Calculated properties

With GGA-PBEsol, we obtain for zinc-blende ZnS [F-43m] (-1.5% biaxial strain in the (001) plane) a V/N of 18.9 Å³ per atom. Experiment gives unstrained ZnS (F-43m) a volume of 19.84 Å³/atom (diffraction). Calculations on rock-salt calcium sulphide with GGA-PBEsol yield a V/N of 22.3 Å³ per atom. When it is measured, the volume is 23.03 Å³/atom (diffraction).